[BEEF-vdW] Ag₂FeSnS₄ in Fmm2, No. 42: ΔE_f = -0.31 eV per atom [experiment: Ag2FeSnS4 (I-42m): formation enthalpy -330.2 kJ/mol (298 K, solid-state EMF)]
[DFT-PBEsol] Ta₃W₅ in Pmm2, No. 25: Debye temperature derived from elastic moduli = 299.2 K